First-principles data

[PBEsol] rock-salt KBr: mean atomic volume = 34.8 Å3/atom [measured: volume = 35.94 Å³/atom (diffraction)]
[PBEsol] zinc-blende AlP, [110], [001] shear strain component = +2.4%: calculated minimum direct energy gap = 2.997 eV [measured: unstrained AlP (zincblende, F-43m): smallest direct gap = 3.62 eV (300 K, excitonic gap, photoluminescence)]
[LDA] ZrNbC2 in P4/mmm, m/n superlattice, m = 1, n = 1: density of states within about 0.4 eV of the Fermi energy = 0.306 states/eV per atom, intraband plasma frequency ωp (isotropic average) = 5.913 eV, basal-plane Drude plasma energy ħω_p = 5.751 eV, c-axis unscreened plasma energy = 6.224 eV, directionally averaged resistivity–mean free path product = 10.17 10⁻¹⁶ Ω m², (ρλ)_ab = 10.65 10⁻¹⁶ Ω m²
[r2SCAN+rVV10] ScGaAlN3 in P3m1, in the ScInAlN3 lattice: calculated energy gap = 1.79 eV
[PBEsol] B2 PdCu in Pm-3m, under biaxial strain of +2.4% in the (001) plane, other dimensions fixed: bulk resistivity at room temperature = 5.1 μΩ cm [measured: unstrained PdCu (Pm-3m): resistivity = 5.48 μΩ cm (polycrystal, 295 K, resistometry)]
[PBEsol] GaAlAs2 in P3m1, under uniaxial strain of +3.6% in the [0001] direction: frequency of the lowest Γ-point optical mode (negative values denote imaginary frequencies) = 65.20 cm^-1, lattice thermal conductivity at room temperature, averaged over x, y and z = 29.72 W/mK, lattice thermal conductivity perpendicular to the c axis at room temperature = 32.31 W/mK, c-axis κ_lat at room temperature = 24.54 W/mK, average κL at room temperature (isotopically pure) = 30.14 W/mK [measured: unstrained Al0.5Ga0.5As (alloy, F-43m): thermal conductivity = 11 W/(m K) (alloy)]
[PBEsol] BaGe in Cmcm (remark: doubtful): λep = 0.226, mean free path le of conduction electrons at room temperature = 8.348 nm
[r²SCAN] PtAg in P4/mmm: bulk modulus K = 173 GPa
[PBE0@PBE] AlIn3N4 in P-43m: calculated minimum direct energy gap = 2.127 eV
[r²SCAN] TiSiC2 in R3m: formation enthalpy = -0.23 eV per atom
[PET-OMAD-S (machine-learned potential)] BaMg2Sb2 in P-3m1: mean atomic volume = 31.6 Å3/atom [measured: volume = 31.92 Å³/atom (diffraction)]
[PW91] cubic AlAs, under uniaxial strain of -0.8% in the [001] direction: calculated energy gap = 1.40 eV [measured: unstrained AlAs (F-43m): band gap = 2.2 eV (0 K)]